DFT results

With r2SCAN+rVV10, we obtain for chalcopyrite MgSnSb2 a density of 4.68 g/cm³, an energy above competing phases of 22 meV/atom and a cohesive energy of 2.91 eV/atom.

Calculations on Mg2TaN3 (Cmc21) with r²SCAN yield a lattice thermal conductivity in its best direction at 300 K by the Boltzmann equation in r2SCAN of 38.45 W/(m K).

Calculations on spinel cadmium thioaluminate with HSE06 yield a theoretical band gap of 3.54 eV. When CdAl2S4 (tetragonal, I-4) is measured, the band gap is 4.2 eV (approximate).

Calculations on TaNi6In (P63/mmc) with r2SCAN, from the optical spectrum yield a plasma energy of the free electrons of 2.07 eV.

Calculations on CuMg2GaSe4 (I-42m) (temperature: 300, mass of: Se, mass: 32.1) with Boltzmann equation in r2SCAN, with Se's mass set to 32.1 yield a share of the lattice thermal conductivity that is tunnelling between modes at 300 K by the Boltzmann equation in r2SCAN, with one element's mass changed of 2.86 %, a share of the heat-carrying phonons' scattering that is by four-phonon collisions at 300 K by the Boltzmann equation in r2SCAN, with one element's mass changed of 16.0 %, a free path beyond which half of the heat is carried at 300 K by the Boltzmann equation in r2SCAN, with one element's mass changed of 114.6 nm, a lattice thermal conductivity along a at 300 K by the Boltzmann equation in r2SCAN, with one element's mass changed of 5.73 W/(m K), a lattice thermal conductivity along b at 300 K by the Boltzmann equation in r2SCAN, with one element's mass changed of 5.73 W/(m K) and a lattice thermal conductivity along c at 300 K by the Boltzmann equation in r2SCAN, with one element's mass changed of 5.08 W/(m K).

With Meep, on r2SCAN, we obtain for gamma′-Fe3NiN a wire-grid extinction ratio at 193 nm of 21.9 dB and a wire-grid transmittance at 193 nm of 28 %.

Calculations on K2SnTe3 (Cmce) with r2SCAN+rVV10 yield a volume of 35.7 Å³/atom. In the lab, it shows a volume of 36.01 Å³/atom (170 K, diffraction).

Calculations on NaGdTi2O6 (Pmc2_1) with r2SCAN+U yield a largest atomic moment of 6.87 μB, a magnetisation of 0.00 T and a lead of parallel spins over the best other order of -1 meV per magnetic atom.